First-principles data

KAg2TaSe4 (potassium silver tantalum selenide) [Ama2, No. 40]
functional: r²SCAN
electronic contribution to the dielectric constant from r2SCAN: 5.00

Hf2Zr2N3 (hafnium zirconium nitride) [C2/m, No. 12], (31-1)-oriented surface
functional: r²SCAN
remark: on (31−1), with the saddle 0.50 eV below the gas
H2O dissociation barrier starting from the gas-phase molecule at the r2SCAN level: 0.00 eV

RuIn2 intermetallic [Fm-3m, No. 225], (110)-oriented surface
functional: r²SCAN
surface energy per unit area: 1.1 J m-2

Zr2TaB6 [P6/mmm], (21-31) surface
functional: r²SCAN
surface energy per unit area: 2.8 J m-2

LuNiSi2 (lutetium nickel silicide) [Cmcm, No. 63]
functional: r²SCAN
volumetric mass density: 7.81 g/cm3
ΔE vs. competing phases: -36 meV per atom
cohesive energy: 5.39 eV/atom
N(EF): 0.31 per eV per atom

Fe5Pd7 intermetallic [P4/mmm, No. 123]
functional: r²SCAN
atomic volume: 14 Å^3/atom

PbMg7Hg4Zn4S16 [I-4]
functional: r2SCANh
calculated E_gap with SO coupling: 1.39 eV
volumetric mass density: 4.38 g/cm3
ΔE vs. competing phases: 58 meV per atom

NaCl-type MnN
functional: r2SCAN, quasi-harmonic to first order
αV/3 at room temperature (r2SCAN): 9.7 ppm/°C
average linear thermal expansion coefficient from 300 to 1000 K calculated with r2SCAN: 11.4 ppm/°C
r2SCAN-calculated mean Grüneisen constant at room temperature: 1.56
thermal pressure coefficient αK_T at room temperature calculated with r²SCAN: 5.74 MPa/K

delafossite LaCuO2 [R-3m], neutral O vacancy
functional: r²SCAN
change in net magnetic moment per vacancy: 0.00 Bohr magnetons

TlAsSe3 [P21, No. 4], (001)-oriented surface
functional: the study of adsorption in HSE06 (starting from r2SCAN+rVV10's structures)
hybrid-DFT (HSE06) adsorption energy for *O: 1.65 eV
hybrid-DFT (HSE06) adsorption energy for *S: 0.84 eV
E_ads(O) − E_ads(S) (HSE06): 0.81 eV

Rh5HgGa4 intermetallic [P4/mmm, No. 123]
functional: r²SCAN
charge-current spin polarization Pj (majority spin positive): 0.00 %
ωp,min over all directions: 4.19 eV
maximum directional plasma frequency ωp,max: 4.81 eV
resistivity scaling figure of merit ρ0 × λ: 18.8 10⁻¹⁶ Ω m²
(ρλ)_min (best transport axis): 17.4 10⁻¹⁶ Ω m²
worst-axis ρλ product: 22.5 10⁻¹⁶ Ω m²

Sb4AsTe7 [P-3m1, No. 164]
functional: r2SCAN+D4
elongation of the crystal's equilibrium form: 1
degree of flatness of the equilibrium particle shape: 1.89
relative area of the most exposed facet family in the Wulff construction: 40 %
Wulff-averaged surface energy: 0.22 J m-2
5 nm particle formation energy: 0.005 eV/atom
Wadell sphericity of the Wulff polyhedron: 0.86

Cu2GeSe3 [Cc]
functional: r²SCAN
modulus of rigidity (G): 30 GPa
modulus of elasticity: 77 GPa

B1 ZrN
functional: r2SCAN+rVV10
atomic volume: 12 Å^3/atom
measured: volume 11.99 Å³/atom (diffraction)

Zn3TeSe2 [Cc, No. 9], (010)-oriented surface
functional: r²SCAN
remark: on (010), next to Se and Zn
H2 dissociation barrier starting from the gas-phase molecule at the r2SCAN level: 1.225 eV
r²SCAN co-adsorption energy of adjacent H2 fragments: 1.05 eV
r2SCAN transition-state energy for H2 dissociation: 1.23 eV

Ta2Nb3B6 (tantalum niobium boride) [Cmmm, No. 65], (081)-oriented surface
functional: r²SCAN
E_vac − EF: 4.5 eV